Calculations on intermetallic W5Mo3 in R32 with EAM (force field) yield an elastic constant C44 of 147.5 GPa, a Poisson's ratio (Hill average) of 0.302, a longitudinal speed of sound in a polycrystal of 5.457 km/s, a transverse speed of sound in a polycrystal of 2.905 km/s and an elastic Debye temperature of 378.7 K.
Calculations on YAg2Sn in Fm-3m with LDA yield an elastic constant C44 of 44.19 GPa and a Poisson's ratio (Hill average) of 0.401.
With PET-MAD-S 1.6 (machine-learned potential), we obtain for niobium hafnium carbide (Nb2HfC) in P63/mmc an elastic constant C44 of 32.97 GPa, a Poisson's ratio (Hill average) of 0.359, a longitudinal speed of sound in a polycrystal of 4.814 km/s, a transverse speed of sound in a polycrystal of 2.260 km/s and an elastic Debye temperature of 299.6 K.
Calculations on GeSi7 in P-4m2 with PET-OMAD-S (machine-learned potential) yield an elastic constant C44 of 61.19 GPa, a Poisson's ratio (Hill average) of 0.257, a Vickers hardness (empirical estimate) of 7.447 GPa, a longitudinal speed of sound in a polycrystal of 7.406 km/s, a transverse speed of sound in a polycrystal of 4.235 km/s and an elastic Debye temperature of 513.4 K.
Calculations on zirconium hafnium oxide (ZrHfO4) in I41/a with PET-OMAD-S (machine-learned potential) yield an elastic constant C44 of 34.97 GPa, a Poisson's ratio (Hill average) of 0.315, a longitudinal speed of sound in a polycrystal of 5.812 km/s, a transverse speed of sound in a polycrystal of 3.019 km/s and an elastic Debye temperature of 452.6 K.
With PBEsol, we obtain for rock-salt CaS in Fm-3m an elastic constant C44 of 33.95 GPa, a Poisson's ratio (Hill average) of 0.222, a longitudinal speed of sound in a polycrystal of 6.632 km/s, a transverse speed of sound in a polycrystal of 3.963 km/s and an elastic Debye temperature of 463.7 K.
Calculations on ScPd2Sn in Fm-3m (on the lattice of YPd2Sn) with PBEsol yield an elastic constant C44 of 41.77 GPa, a Poisson's ratio (Hill average) of 0.375, a longitudinal speed of sound in a polycrystal of 3.800 km/s, a transverse speed of sound in a polycrystal of 1.701 km/s and an elastic Debye temperature of 215.1 K. In experiments on unstrained ScPd2Sn (cubic L21 Heusler, Fm-3m), the Debye temperature is 277 K (ceramic, calorimetric, relaxation calorimetry).
With LDA, we obtain for intermetallic LiRhIn2 in Fm-3m an elastic constant C44 of 77.28 GPa, a Poisson's ratio (Hill average) of 0.331, a longitudinal speed of sound in a polycrystal of 4.484 km/s, a transverse speed of sound in a polycrystal of 2.252 km/s and an elastic Debye temperature of 298.9 K.
With PET-MAD-S 1.6 (machine-learned potential), we obtain for Nb4Al2CN in P-3m1 an elastic constant C44 of 138.9 GPa, a Poisson's ratio (Hill average) of 0.239, a longitudinal speed of sound in a polycrystal of 7.099 km/s, a transverse speed of sound in a polycrystal of 4.159 km/s and an elastic Debye temperature of 565.7 K.
Calculations on calcium oxide (CaO) (at 4 GPa) with PBEsol yield an elastic constant C44 of 77.60 GPa, a Poisson's ratio (Hill average) of 0.233, a longitudinal speed of sound in a polycrystal of 8.364 km/s, a transverse speed of sound in a polycrystal of 4.933 km/s and an elastic Debye temperature of 689.9 K. When CaO (Fm-3m) at ambient pressure is measured, the C44 is 80.03 GPa (single crystal, 300 K, resonant ultrasound spectroscopy). When CaO (rock salt, Fm-3m) at ambient pressure is measured, the Poisson's ratio is 0.223 (273 K, Hill average of single-crystal constants, ultrasonic pulse), the longitudinal speed of sound is 8.12 km/s (polycrystal), the transverse speed of sound is 4.739 km/s (273 K, Hill average of single-crystal constants, ultrasonic pulse) and the Debye temperature is 674.9 K (single crystal, 298 K, from elastic constants, Hill average from single-crystal constants).
Calculations on Au in Fm-3m with PBE yield an elastic constant C44 of 30.20 GPa, a Poisson's ratio (Hill average) of 0.432, a longitudinal speed of sound in a polycrystal of 3.083 km/s, a transverse speed of sound in a polycrystal of 1.064 km/s and an elastic Debye temperature of 137.8 K. Experiment gives Au (Fm-3m) a C44 of 45.4 GPa (single crystal, 0 K), a Poisson's ratio of 0.42 (hard drawn), a longitudinal speed of sound of 3240 m/s, or 3.24 km/s (293 K, hard-drawn), a transverse speed of sound of 1.2 km/s (approximate) and a Debye temperature of 170 K (fcc, 298 K).
Calculations on Sn2GeSi in P-4m2 (+3.6% biaxial strain in the (001) plane) with PBEsol yield an elastic constant C44 of 42.25 GPa, an energy relative to the unstrained cell of 19.05 meV/atom, a mean in-plane stress, positive in tension of 2.962 GPa, a Poisson's ratio (Hill average) of 0.215, a longitudinal speed of sound in a polycrystal of 4.327 km/s and a transverse speed of sound in a polycrystal of 2.607 km/s.
Calculations on NiAs-type PtSn in P63/mmc with PET-OMAD-S (machine-learned potential) yield an elastic constant C44 of 57.90 GPa, a Poisson's ratio (Hill average) of 0.345, a longitudinal speed of sound in a polycrystal of 3.873 km/s, a transverse speed of sound in a polycrystal of 1.885 km/s and an elastic Debye temperature of 232.3 K.
Calculations on lonsdaleite Ge with PET-OMAD-S (machine-learned potential) yield an elastic constant C44 of 37.03 GPa, a Poisson's ratio (Hill average) of 0.218, a Vickers hardness (empirical estimate) of 6.323 GPa, a longitudinal speed of sound in a polycrystal of 4.684 km/s, a transverse speed of sound in a polycrystal of 2.812 km/s and an elastic Debye temperature of 326.7 K. In experiments on Ge (Fd-3m), the Knoop hardness is 7.65 GPa, the longitudinal speed of sound is 5400 m/s and the Debye temperature is 374 K (compiled low-temperature limit). In experiments on Ge (cubic, Fd-3m), the Poisson's ratio is 0.278 and the transverse speed of sound is 3.207 km/s (0 K).
With LDA, we obtain for rock-salt ZrN in Fm-3m an elastic constant C44 of 124.5 GPa, a Poisson's ratio (Hill average) of 0.256, a longitudinal speed of sound in a polycrystal of 8.183 km/s, a transverse speed of sound in a polycrystal of 4.683 km/s and an elastic Debye temperature of 684.6 K. In experiments on it, the C44 is 138 GPa (295 K, neutron scattering), the Poisson's ratio is 0.25 and the Debye temperature is 515 K (calorimetric).
With PET-OMAD-S (machine-learned potential), we obtain for lithium gallium sulfide (LiGaS2) in I-42d an elastic constant C44 of 32.98 GPa, a Poisson's ratio (Hill average) of 0.294, a longitudinal speed of sound in a polycrystal of 4.997 km/s, a transverse speed of sound in a polycrystal of 2.700 km/s and an elastic Debye temperature of 332.3 K.